Simulation summary

formula; symmetry; case; method; remark; theoretical Eg [eV]; experiment
ZnScAlSe3Te; P1; -; r2SCAN0; -; 3.1; -
tetragonal Ru2NiGa; P4/mmm; -; HSE06; -; 0.0; -
rhombohedral ordered NbGa0.5Al1.5; R-3m; at 3 GPa; HSE06; -; 0.0; -
VTeCl; C2/m; -; r2SCAN+D3(BJ); -; 0.0; -
tetragonal ordered Cd0.5Zn0.5S; P-4m2; at 0.5 GPa; PBEsol; -; 1.4; -
monoclinic La4Pt; P2/m; -; GAM; -; 0.0; -
tetragonal KAgBr2; P4/nmm; -; HSE06; -; 2.8; -
cubic VMnAl2; F-43m; -2% uniaxial strain along [110]; HSE06; doubtful: the k-points may have missed a band edge, or a crossing of bands; 0.3; -
Zn3STeSe; Cc; -; GW (G0W0 from r2SCAN); -; 2.6; -
orthorhombic ordered Ga0.5Al0.5P0.5Sb0.5; Pmm2; +1% biaxial strain in the (010) plane; MS2; -; 0.4; -
orthorhombic CdP2; Pna21; -; HSE06; -; 2.1; CdP2 (P43212): band gap 2.06 eV (single crystal, 300 K)
hexagonal La2O3; P-3m1; +2.4% biaxial strain in the (10-10) plane, other dimensions held; DD-r2SCANH; -; 5.9; unstrained La2O3 (P-3m1): band gap 5.4 eV (single crystal, optical absorption edge)
cubic YPt2In; Fm-3m; on the lattice of ScPt2In; HSE06; -; 0.0; -
RbIn4I5; I4/m; +1.5% biaxial strain in the (001) plane; HSE06; -; 2.5; -
cubic LiCaCoH6; F-43m; -1% biaxial strain in the (110) plane; HSE06; -; 4.4; -
cubic BSb; -; -; HSE06; -; 1.3; -
Nb3Co2Cu; P-3m1; -1% uniaxial strain along [11-20]; HSE06; -; 0.0; -
Ti8LiPtCu2; C2/m; -; HSE06; -; 0.0; -
tetragonal ordered Hf0.5Zr0.5RuAs; P-4m2; -; WC; -; 0.0; -
Ta2AlC MAX phase; -; -; HISS; -; 0.0; band gap 0 eV (211 MAX phase, a metal, no gap)
tetragonal AlP; P42/mnm; -; HSE06; -; 2.5; AlP (phase not stated): band gap 2.45 eV (approximate)
monoclinic Ba4PIBr4; Cm; -; HSE06; -; 2.4; -
tetragonal Sr4SbBiO; I4mm; -; PBEsol; -; 0.9; -
Cu3Sn; Immm; -; LDA; -; 0.0; Cu3Sn (phase not stated): band gap 0 eV (a metal, no gap)
rhombohedral Zr4N3; R-3m; on the lattice of Ti4N3; HSE06; -; 0.0; -
trigonal CMn2; P-3m1; on the lattice of CV2; mBEEF; -; 0.0; -
trigonal PbMg3SeTe3; P3m1; on the lattice of HgMg3SeTe3; PBEsol; -; 1.4; -
Ni3PdIn4; Im-3m; -; HSE06; -; 0.0; -
wurtzite BeTe; P63mc; +2.4% biaxial strain in the (0001) plane, other dimensions held; N12-SX; -; 2.9; unstrained BeTe (F-43m): band gap 2.8 eV (indirect)
tetragonal MgCu4P2; P42/mnm; -2.4% biaxial strain in the (001) plane; HSE06; -; 0.0; -
trigonal ordered Sc0.5Al0.5N; P3m1; -1.5% uniaxial strain along [11-20]; OFR2; -; 3.3; -
AlSb; -; -; DSH; -; 1.9; band gap 1.6 eV